First-principles data

1. Ta2V2CrRh (Pm): r2SCAN+rVV10 calculated electronic band gap 0.00 eV
2. LiYbAg2Sb2 (P-3m1), -1.5% biaxial strain in the (0001) plane: v2-sregTM (remark: 4f levels left out) calculated electronic band gap 0.00 eV
3. Br4Li2Mg (#65), +1.6% strain applied along the [010] axis: r2SCAN calculated electronic band gap 5.44 eV
4. Co5Fe2Ni (#139), -2% strain applied along the [001] axis: LDA calculated electronic band gap 0.00 eV
5. CoCu2GeTe4 (#121): r2SCAN (remark: not the ground state) calculated electronic band gap 0.00 eV
6. MoNb2O8 (#35), +1% isotropic strain within the (001) plane: MGGAC calculated electronic band gap 1.78 eV
7. Cu3InSrTe4 (#40): HSE06 calculated electronic band gap 1.50 eV
8. ZrSnS4 (P-4m2): HSE06 calculated electronic band gap 1.78 eV
9. S3Sn2Te3Ti (#156): HSE06 calculated electronic band gap 0.00 eV
10. gamma-MnS (P63mc), at 1 GPa: r2SCAN (remark: not the ground state) calculated electronic band gap 0.73 eV
11. AlBi5Y4 (#87): PBEsol calculated electronic band gap 0.00 eV
12. C20H12Cl2N4O4 (#9): DSH calculated electronic band gap 3.69 eV
13. calcium selenate (#88): GW (G₀W₀@PBE) calculated electronic band gap 6.17 eV
14. HfPtTe4 (C2/m): HSEsol calculated electronic band gap 0.00 eV
15. In3Pd4 (#139), at the lattice parameters of Ag4In3: SOGGA11 calculated electronic band gap 0.00 eV
16. gahnite (zinc aluminate), +3.6% isotropic strain within the (111) plane: r2SCANh calculated electronic band gap 4.92 eV
17. cubic perovskite O3PbV: HSE06 calculated electronic band gap 0.00 eV
18. AlGe3MoV (#8): r2SCAN calculated electronic band gap 0.00 eV
19. MgPb2S5Sn2 (#160): HSE06 calculated electronic band gap 0.30 eV
20. Al2C2CrTa3 (#156), +3% isotropic strain within the (0001) plane: HISS calculated electronic band gap 0.00 eV
21. Cu2GeSe3 (Cmc21), -1% biaxial strain in the (010) plane: HSE06 calculated electronic band gap 0.98 eV [measured: unstrained Cu2GeSe3 (Imm2): band gap 0.78 eV (direct)]
22. C5H5NTe3 (P-1), +1.2% biaxial strain in the (001) plane: LDA calculated electronic band gap 0.30 eV
23. Hf3Si3N8 (R3): HSE06 calculated electronic band gap 3.65 eV
24. Cr3Si-type GeV3, +0.5% strain applied along the [110] axis: PBEsol calculated electronic band gap 0.00 eV [measured: unstrained GeV3 (Pm-3n): band gap 0 eV (a metal, no gap)]